| Compound | Symmetry | Theory | Result | measured |
|---|---|---|---|---|
| Lu$_{2}$RuSn$_{2}$ | C2/m | r²SCAN | formation energy from the elements -0.62 eV/atom | - |
| GaAl$_{2}$N$_{3}$ | Cm | HSE06 | calculated direct band gap 4.71 eV; calculated energy gap including spin-orbit interaction 4.71 eV; mass per unit volume 4.28 g cm⁻³; formation energy ΔE$_{cp}$ relative to the most competing phases 6 meV atom⁻¹ | GaAl2N3 (alloy, P63mc): band gap = 4.87 eV (film, optical transmittance and reflectance) |
| Hf7IrO16 | P1 | HSE06 | calculated band-gap energy 2.05 eV | - |
| NbRe(110) surface | Cmmm | r²SCAN | surface energy γ 3.14 J/m² | - |
| La$_{6}$MgSi$_{2}$ | Immm | r²SCAN | calculated band-gap energy 0.00 eV | - |
| Zr$_{8}$C$_{7}$ | Fm$\bar{3}$m | r²SCAN | compression modulus 210 GPa | - |
| CdIn$_{2}$GeN$_{4}$ | I$\bar{4}$2m | r2SCAN+rVV10 | compression modulus 154 GPa | - |
| CaMnGe | P4/nmm | r²SCAN | G-modulus 44 GPa; Young's modulus (Y) 105 GPa | - |